DFT results

Calculations on neutral antisite Ta on the Co sublattice (TaCo) in Ta<sub>4</sub>CoP (space group I422) (24-site supercell) with DFT (r2SCAN) yield a mean outward relaxation of the nearest neighbours around the defect of 0.081 Å and a maximum host-atom displacement Δr<sub>max</sub> of 0.115 Å.
Calculations on K2TlFeO4 (space group I-4, No. 82) with N12 (remark: not the ground state) yield a volume of 17.5 Å^3/atom.
With PET-OMat-S (machine-learned potential), we obtain for Ba substituting for Rb in Rb2MnBr4 (space group I4/mmm) (1 in 8) a ΔE<sub>sub</sub> of -0.71 eV.
With HISS+SOC, we obtain for the (010) surface of AcLaS4 (space group Cm) (7.7 Å film) a calculated E<sub>g</sub>^dir of 3.072 eV.
Calculations on a 2D sheet of Zr<sub>4</sub>SnSe<sub>10</sub> with DFT (PBEsol) (remark: doubtful: the result may have an error that comes from the set-up or the analysis) yield an average DOS within approximately ±0.4 eV of the Fermi level of 0.114 states/eV per atom.
With r2SCAN+rVV10, we obtain for VRh (space group P4/mmm) an average DOS within approximately ±0.2 eV of the Fermi level of 1.027 states/eV per atom and an avg. Fermi velocity v<sub>F</sub> of 4.609 10⁵ m/s.
With DFT (LDA), we obtain for the (101) face of Ca<sub>9</sub>In<sub>4</sub> (space group I4/m) (4.9 Å thick film) (remark: doubtful: it includes the strain energy of another functional's geometry) a surface energy of 0.66 J/m².
Calculations on a P-on-Ge substitution (PGe) (site 3 of 6) in Sn<sub>2</sub>SiGe<sub>3</sub> (space group P1) (on 1 of 12 sublattice sites) with DFT (r2SCAN) (remark: doubtful) yield a ΔE<sub>sub</sub> of 0.15 eV.
With r2SCAN+SOC, we obtain for the (11-20) face of PdAuIn (space group R-3m) (4.4 Å thick film) an average DOS within approximately ±0.2 eV of the Fermi level of 0.532 states/eV per atom.
With PBEsol+SOC, we obtain for the (110) face of NbMnCoGa (space group F-43m) (4.2 Å thick film) a vacuum work function of 4.38 eV.
With PET-OMat-S (machine-learned potential), we obtain for SrZnIn<sub>3</sub> (space group Fmm2) a volume of 26.9 Å^3/atom.
Calculations on the (110) surface of FeAuSb4 (space group P2/m) (6.3 Å film) with PBEsol+DMFT yield a calculated bandgap of 0.00 eV.
Calculations on FePt<sub>4</sub> (space group I4/m) with PET-OMat-S (machine-learned potential) yield a volume of 15.0 Å^3/atom.
Calculations on Cl substituting for Te in Pb2SeTe (space group Pmn21) (1 in 8) with TM yield a calculated largest gap near E<sub>F</sub> of 0.281 eV and a calculated ε(lowest unoccupied) − ε(highest occupied) of 0.000 eV. Experiment gives undoped PbSe0.5Te0.5 (alloy, Fm-3m) a band gap of 0.3 eV (300 K, optical gap).
With optB88-vdW, we obtain for a Ca-on-La substitution (CaLa) in La<sub>2</sub>CuAl<sub>6</sub>Si<sub>4</sub> (space group R-3m) (on 1 of 8 sublattice sites) a ΔE<sub>sub</sub> of 0.38 eV.
With PET-MAD-S 1.6 (machine-learned potential), we obtain for PbMgSnSe<sub>3</sub> (space group C2) a volume of 26.0 Å^3/atom.
Calculations on a (001) film of SrCuSn2 (about 9 Å thick) with DFT (PBEsol) yield a vacuum work function of 3.95 eV.
Calculations on a Mn-on-Mg substitution (MnMg) in chalcopyrite MgSiAs<sub>2</sub> (space group I-42d) (on 1 of 10 sublattice sites) with TM yield a net spin magnetisation per cell of 5.001 μB and a maximum atom-resolved spin moment of 4.179 μB.
With hybrid DFT (HSE06), we obtain for neutral interstitial B (B<sub>i</sub>) in Nb<sub>2</sub>GaN (space group P6<sub>3</sub>/mmc) (pure-element reservoirs, 32-atom supercell) (remark: doubtful: it includes the strain energy of another functional's geometry) a defect formation enthalpy ΔH<sub>f</sub> of 1.08 eV.
With HLE17, we obtain for a neutral Rb self-interstitial (Rb<sub>i</sub>) in RbCaVCl<sub>6</sub> (space group P312) (27-site supercell) a net spin magnetisation per cell of 7.001 μB and a maximum atom-resolved spin moment of 2.294 μB.
Calculations on FeNi<sub>2</sub>W (space group P4/mmm) with DFT (r2SCAN) yield an average DOS within approximately ±0.4 eV of the Fermi level of 0.740 states/eV per atom.
Calculations on Ni<sub>4</sub>AuSn (space group C2/m) with DFT (r2SCAN) yield a volume of 13.1 Å^3/atom.
With hybrid DFT (HSE06), we obtain for the (100) surface of Mn4FeNi5 (space group C2/m) (11.5 Å film) a net magnetic moment μ of 2.40 μB/atom.
With DFT (PBEsol), we obtain for BaSr4Ca8 (space group C2/m) (remark: without LO-TO splitting) an ω<sub>max</sub>(Γ) of 142 1/cm.
Calculations on a Mn-on-Cd substitution (MnCd) (site 2 of 4) in Mg<sub>2</sub>Cd<sub>4</sub>S<sub>5</sub>Se (space group Cm) (on 1 of 12 sublattice sites) with DFT (PBEsol) yield a ΔE<sub>sub</sub> of 0.48 eV.
With vdW-DF2, we obtain for a neutral vacant In site (VIn) in Ba<sub>2</sub>In<sub>2</sub>O<sub>5</sub> (space group C2/c) (36-site supercell) a net spin magnetisation per cell of 3 μB and a maximum atom-resolved spin moment of 0.631 μB.
With SevenNet-0 (machine-learned potential), we obtain for a neutral Ti self-interstitial (Ti<sub>i</sub>) in ZrTiGe<sub>4</sub>O<sub>12</sub> (space group C2) (pure-element reservoirs, 36-atom supercell) a defect formation enthalpy ΔH<sub>f</sub> of -2.36 eV.
With vdW-DF-cx, we obtain for the (110) face of KNa<sub>2</sub>Sb (space group Fm-3m) (10.9 Å thick film) (remark: doubtful: it includes the strain energy of another functional's geometry) a surface energy of 0.50 J/m².
Calculations on a neutral vacant Ba site (VBa) in LiBaBi (space group P4/nmm) (pure-element reservoirs, 24-atom supercell) with SevenNet-l3i5 (machine-learned potential) yield a defect formation enthalpy ΔH<sub>f</sub> of 2.38 eV.
Calculations on the (010) face of AgCu<sub>5</sub> (space group Amm2) (6.6 Å thick film) with r2SCAN+D3(BJ) yield a vacuum work function of 4.30 eV.
With PET-MAD-S 1.6 (machine-learned potential), we obtain for Cd<sub>2</sub>SnPbP<sub>3</sub>Sb (space group P1) a Voigt–Reuss–Hill shear modulus of 22.31 GPa, a Hill-averaged Young's modulus of 58.65 GPa, a maximum zone-centre vibrational frequency of the computational cell of 312.4 1/cm, a mixing energy relative to Cd<sub>2</sub>Sn<sub>2</sub>P<sub>3</sub>Sb and Cd<sub>2</sub>Pb<sub>2</sub>P<sub>3</sub>Sb in the C2 structure of 1.408 meV atom⁻¹, a ν<sub>H</sub> of 0.314 and a longitudinal sound velocity v<sub>l</sub> (polycrystalline) of 3.832 km s⁻¹.
With DFT (r2SCAN), we obtain for the (111) face of Cu<sub>3</sub>Si (space group Pm-3m) (4.2 Å thick film) an average DOS within approximately ±0.2 eV of the Fermi level of 0.436 states/eV per atom.